Simulation summary

InSbSe4 (P2/m) by HSE06 => theoretical band gap 0.10 eV
tetragonal ZnBeSe$_2$ (I$\bar{4}$2d) by HSE06 => theoretical band gap 3.58 eV
orthorhombic Ba$_2$HgS$_3$ (Pnma) by HSE06 => theoretical band gap 2.37 eV
cubic TaSBr (F$\bar{4}$3m) by HSE06 => theoretical band gap 0.81 eV
orthorhombic Na$_2$Sn$_2$Se$_5$ (Pbca) by HSE06 => theoretical band gap 1.95 eV
monoclinic Cu$_2$ZnSnTe$_2$Se$_2$ (C2) by HSE06 => theoretical band gap 0.60 eV
Al10Si2O19 (Pm) by HSE06 => theoretical band gap 5.80 eV
ZnRh2O4 (Fd-3m) by HSE06 => theoretical band gap 2.92 eV; vs observed: band gap = 2.2 eV (spinel, approximate value)
cubic perovskite strontium metasilicate by r²SCAN => theoretical band gap 3.77 eV
Cu2GaBS4 (I-4) by HSE06 => theoretical band gap 3.05 eV
defect chalcopyrite manganese gallium sulfide by r2SCAN+rVV10 => theoretical band gap 2.51 eV; vs observed: band gap = 3.75 eV (single crystal, along c, spectroscopic ellipsometry)
monoclinic Sc$_5$GeTe$_5$ (C2/m) by vdW-DF3-opt2 => theoretical band gap 0.00 eV